First-principles data

formula & space group & case & observed & method & remark & result \\
\hline
ordered Bi₂S₁.₅Te₁.₅ & Cm & +2.4% (100) biaxial strain & unstrained Bi2S1.5Te1.5 (alloy, R-3m): band gap = 0.2 eV (ARPES at 10-80 K) & HSE06@PBE & - & calculated band gap 0.57 eV \\
hexagonal cadmium selenide & - & - & hole mass = 0.6 m_e, shear modulus = 15 GPa (polycrystal, 298 K), Young's modulus = 50 GPa, C11 = 74.9 GPa (single crystal, 300 K), C12 = 46.1 GPa & PBE+D3 & - & reciprocal of the direction-averaged inverse hole effective mass 0.187 m_e; Hill shear modulus 13.05 GPa; Young's modulus (Voigt–Reuss–Hill average) 35.98 GPa; elastic stiffness c11 67.64 GPa; elastic stiffness c12 43.42 GPa \\
CuZnAs & F4̄3m & -1% (001) biaxial strain & - & PBE & - & V/N 17.4 Å^3/atom \\
ZnInGaTe4 & C2 & +3% biaxial strain in the (001) plane & - & PBEsol & - & V/N 32.6 Å^3/atom \\
Co₃CuTe₄ & P2/m & - & - & LDA & - & magnetic moment per atom 0.00 μB per atom \\
CsY2CAs & P4mm & - & - & PET-MAD-S 1.6 (machine-learned potential) & - & bulk modulus B0 27 GPa \\
LaY₄P₅ & R3̄m & - & - & SevenNet-0 (machine-learned potential) & - & V/N 23.8 Å^3/atom \\
LaLi₂InO₄ & C2/m & 10 GPa & - & PBEsol & - & V/N 11.3 Å^3/atom \\
TiCd & P4/nmm & - & - & PBEsol & doubtful & average Fermi velocity 3.548 10⁵ m/s \\
ordered W₀.₅Mo₀.₅ & Cmmm & +4.5% (010) biaxial strain & - & EAM (force field) & - & frequency of the lowest Γ-point optical mode (negative values denote imaginary frequencies) 129.8 1/cm \\
Ge₂BiSbTe₅ & R3m & +0.8% (0001) biaxial strain & - & rev-vdW-DF2 & - & unit-cell parameter a 4.294 Å; cell parameter along the c axis 53.26 Å; density 6.527 g cm⁻³; average distance from each atom to its closest neighbor 2.981 Å; distance from bismuth to the closest atom in its first coordination shell 3.090 Å; longest Bi bond length in the first coordination shell 3.214 Å \\
ordered Na₀.₈Li₀.₂Br & I4/mmm & +0.5% uniaxial deformation along [001] & - & PBE & - & unit-cell parameter a 4.213 Å; cell parameter along the c axis 29.72 Å; density 3.138 g cm⁻³; average distance from each atom to its closest neighbor 2.904 Å; distance from lithium to the closest atom in its first coordination shell 2.813 Å; longest Li bond length in the first coordination shell 2.979 Å \\
SnGeSe2 & R-3m & - & - & PBE & - & unit-cell parameter a 4.134 Å; cell parameter along the c axis 20.34 Å; density 5.781 g cm⁻³; average distance from each atom to its closest neighbor 2.894 Å; distance from germanium to the closest atom in its first coordination shell 2.859 Å; longest Ge bond length in the first coordination shell 2.859 Å \\
YNbSi₂ & Pmc2₁ & - & - & PET-OMAD-S (machine-learned potential) & without LO-TO splitting & highest-frequency Γ mode without LO–TO splitting 397 1/cm \\
Pd5PtGeSi2 & Amm2 & on the lattice of Pd5NiGeSi2 & - & PBE & - & average distance from each atom to its closest neighbor 2.454 Å; ⟨dNN⟩ (Pt site, 12-fold coordination) 2.763 Å \\
PtPdAu₂ & P2/m & - & - & PBEsol & - & calculated band gap 0.00 eV \\